diamond (carbon), (111) surface plane, 4.1 Å thick hydrogen-passivated film
functional: PBE0@PBE
ionization potential: 5.07 eV

InAlO<sub>3</sub>(11-20) slab (space group R3m), 8.1 Å thick layer
functional: WC
ionization potential: 6.55 eV

Cd<sub>3</sub>SSe<sub>2</sub>(100) slab (space group I-4m2), 4.3 Å thick layer
functional: revPBE
CBM depth below vacuum: 3.43 eV

ordered W<sub>0.5</sub>Mo<sub>0.5</sub>Te<sub>2</sub> (space group Cm), 2D sheet, 2-layer stack
functional: HSE06@PBE
calculated bandgap energy: 1.40 eV

ilmenite-type lithium metaniobate (space group R-3)
functional: PBE
cell volume per atom: 11.4 Å³/atom
measured: volume 11.26 Å³/atom (diffraction)

HInO<sub>2</sub>(110) slab (space group Pmn2<sub>1</sub>), 13.6 Å thick layer
functional: PBE
CBM depth below vacuum: 5.17 eV

ordered AlP<sub>0.75</sub>As<sub>0.25</sub> (space group P-4m2), neutral vacancy on the P sublattice (site 2 of 2), (001)-oriented, in-plane biaxial strain of +1.5%, supercell size 32 atoms
functional: PBE
largest single-site spin moment (m<sub>max</sub>): 0.050 Bohr magnetons

ordered Hf<sub>0.25</sub>Zr<sub>0.5</sub>Ti<sub>0.25</sub>O<sub>2</sub> (space group C222)
functional: PBEsol
remark: doubtful: it includes the strain energy of another functional's geometry
ΔH<sub>f</sub>: -3.42 eV per atom